trigonal CaCdZnS3 [P3m1, no. 156], -2% (0001) biaxial strain by BLYP → calculated smallest direct gap 1.492 eV
rhombohedral ordered Ge0.2Si0.8C [R3m, no. 160], lattice fixed to that of PbSi4C5 by optB88-vdW → calculated smallest direct gap 3.099 eV
GaN by PBE0 → calculated smallest direct gap 3.933 eV; vs experimental value: band gap = 3.5 eV (wurtzite, 300 K)
orthorhombic MgHf2O5 [Cmcm, no. 63], +0.5% (010) biaxial strain by DFT (PBEsol) → calculated smallest direct gap 4.866 eV
orthorhombic SnWO5 [Amm2, no. 38], -1% (010) biaxial strain by DFT (PBEsol) (remark: doubtful: the gap is so narrow that the bands may be crossed or inverted) → calculated smallest direct gap 0.519 eV
monoclinic SnGeSi2O8 [C2, no. 5], +2.4% biaxial (100) strain at constant perpendicular cell length by HSE06@PBE → calculated smallest direct gap 5.145 eV
tetragonal perovskite BaTiO3, +1% (110) biaxial strain by hybrid DFT (HSE06) → calculated smallest direct gap 3.753 eV; vs experimental value: unstrained BaTiO3 (tetragonal, P4mm): smallest direct gap = 3.13 eV (single crystal, 298 K, from k^2 extrapolation, optical absorption edge)
rock-salt SrSe [Fm-3m], +2.4% uniaxial strain along [001], other dimensions held by PBE0 → calculated smallest direct gap 4.445 eV; vs experimental value: unstrained SrSe (NaCl structure, Fm-3m): smallest direct gap = 4.47 eV (2 K, at X)
monoclinic ordered WS1.25Se0.75 [Pm, no. 6] by HSE06@PBE → calculated smallest direct gap 1.826 eV
monoclinic Y2CdZrO6 [P2_1/c, no. 14], uniaxial strain ∥ [100]: +3%, transverse dimensions constant by DFT (PBE) → calculated smallest direct gap 1.863 eV
orthorhombic InGa2Al2P5 [Imm2, no. 44], -3.6% (010) biaxial strain by hybrid DFT (HSE06) → calculated smallest direct gap 1.528 eV
MgO by DFT (PBE) → calculated smallest direct gap 4.737 eV; vs experimental value: band gap = 7.8 eV
ZrMoO5 [I4mm], at 5 GPa by HSEsol → calculated smallest direct gap 2.206 eV
tetragonal Ba2TiSnO6 [P4/mmm, no. 123] by HSEsol → calculated smallest direct gap 4.444 eV
orthorhombic CaSrHf2O6 [Pmm2, no. 25] by DFT (PBEsol) → calculated smallest direct gap 3.931 eV
monoclinic ordered Ge0.5Si0.5O2 [C2, no. 5] by HSE06@PBE → calculated smallest direct gap 5.916 eV
trigonal WMoS2Te2 [P3m1, no. 156] by hybrid DFT (HSE06) → calculated smallest direct gap 1.723 eV
cubic Sr2TiGeO6 [Fm-3m, no. 225] by GW (G₀W₀@PBE) → calculated smallest direct gap 4.408 eV
rhombohedral LiNO3 [R3m, no. 160] by HSE06@PBE → calculated smallest direct gap 4.663 eV
cubic K2SiF6 [Fm-3m], +1.6% uniaxial strain along [001], other dimensions held by r²SCAN+D3(BJ) → calculated smallest direct gap 8.053 eV; vs experimental value: unstrained K2SiF6 (Fm-3m): optical gap = 9.6 eV (powder, 7.3 K, exciton peak in synchrotron VUV luminescence excitation spectrum)
cubic LiI [Fm-3m, no. 225] by hybrid DFT (HSE06) → calculated smallest direct gap 5.185 eV; vs experimental value: band gap = 6.1 eV (NaCl structure)
orthorhombic Pb2ZrHfO6 [Pmm2, no. 25] by HSE06@PBE → calculated smallest direct gap 3.698 eV
Al3GaO6 [R-3], +2% biaxial strain in the (0001) plane, other dimensions held by PBE+D3(BJ) → calculated smallest direct gap 4.363 eV; vs experimental value: Al3GaO6 (alloy, R-3c): band gap = 7.88 eV (film, XPS energy-loss onset)
Cu2GaScSe4 [I-4] by HSEsol → calculated smallest direct gap 2.162 eV